* CdZnS2 [P-4m2]: HSE06 hybrid DFT computed least direct gap 2.59 eV, computed band gap with spin-orbit coupling 2.56 eV
* AgAl3As2Se2 [P-4m2]: HSE06 hybrid DFT computed least direct gap 2.11 eV
* orthorhombic dineodymium trisulfide: HSE06+D3 (remark: 4f levels left out) computed least direct gap 1.16 eV, computed band gap with spin-orbit coupling 1.14 eV [measured: Nd2S3 (phase not stated): band gap = 2.65 eV; Nd2S3 (γ, Th3P4-defect structure, I-43d): optical gap = 3.0 eV (approximate, optical absorption)]
* La3Re2O10 [#12]: r2SCAN meta-GGA computed least direct gap 0.63 eV, computed band gap with spin-orbit coupling 0.45 eV
* Zn2VN3 [#36]: HSE06 hybrid DFT computed least direct gap 2.52 eV [measured: Zn2VN3 (alloy, P63mc): band gap = 2.15 eV (film, optical transmittance edge)]
* Li2MgGeO4 [Pmn21]: HSE06 hybrid DFT computed least direct gap 5.87 eV, computed band gap with spin-orbit coupling 5.86 eV, density 3.37 g/cm³, energy above competing phases -24 meV/atom [measured: band gap = 5.47 eV (orthorhombic Pmn2_1, powder, 300 K, diffuse reflectance spectroscopy)]
* stillwellite-type barium borophosphate: HSE06 hybrid DFT computed least direct gap 7.52 eV, computed band gap with spin-orbit coupling 7.52 eV, density 4.17 g/cm³, energy above competing phases -19 meV/atom
* LiSr4B3N6 [Im-3m]: HSE06 hybrid DFT computed least direct gap 4.17 eV